Task: estimate the r2SCAN+rVV10 result for MgAl2O4 spinel (space group Fd-3m).
Answer: bulk modulus K 203 GPa
When it is measured, the bulk modulus is 192 GPa (spinel, single crystal, 300 K, high-pressure single-crystal X-ray diffraction).

Q: What does r2SCAN give for Ti5Ge2Sb2 (space group Cmce)?
A: The bulk modulus K is 118 GPa.

Task: estimate the r2SCAN+U result for Hg2WO4 (space group C2/c).
Answer: bulk modulus K 65 GPa

Task: estimate the r2SCAN result for GaRuO4 (space group Cmmm).
Answer: bulk modulus K 198 GPa

Q: What does r2SCAN give for La3AlO6 (space group Cmc21)?
A: The bulk modulus K is 125 GPa.

Q: What does r2SCAN+rVV10 give for antiperovskite Sr3SnO (space group Pm-3m)?
A: The bulk modulus K is 51 GPa.

Task: estimate the r2SCAN result for CuMg2InSe4 (space group Cm).
Answer: bulk modulus K 53 GPa

Q: What does r2SCAN give for K4Na2TeO6 (space group P21/c)?
A: The bulk modulus K is 55 GPa.